Compound  Symmetry  System  Functional  Remark  Volume per atom [A^3/atom]  measured
LiO₂Sc  R3̄m, no. 166  -  DFT (r2SCAN)  -  12.6  -
Al₄PtRh₃  Pmmm, no. 47  -  r2SCAN+D3(BJ)+SOC  -  13.3  -
Ag₄Rh  I4/m, no. 87  -  MS0  -  16.2  -
AuHf₂Mo  P4/mmm, no. 123  -  DFT (r2SCAN)  -  18.7  -
As₂Se₅  Fdd2, no. 43  -  PET-OMat-S+D3(BJ) (machine-learned potential)  -  34.8  -
4H-SZn  P6₃mc, no. 186  under an applied pressure of 2.5 GPa  PET-OMat-S (machine-learned potential)  -  19.5  SZn (4-layer polytype, P63mc) at ambient pressure: volume = 19.81 Å³/atom (diffraction)
PbSeSn₄Te₄  I4mm, no. 107  -  DFT (PBEsol)  -  30.7  -
GaNaO₄Si  I4̄, no. 82  -  hybrid DFT (HSE06)  -  13.7  -
Cr8AlIn  P-1  -  DFT (r2SCAN)  not the ground state; doubtful  12.4  -
BiTiO3  R-3c  -  MACE-MPA-0 (machine-learned potential)  -  12.5  -
AlN₄Sc₃  Pm3̄m, no. 221  -  DFT (r2SCAN)  -  10.8  -
C  Fd-3m  +1.2% uniaxial strain along [111]  GFN1-xTB (tight binding)  -  5.6  unstrained C (Fd-3m): volume = 5.67 Å³/atom (diffraction)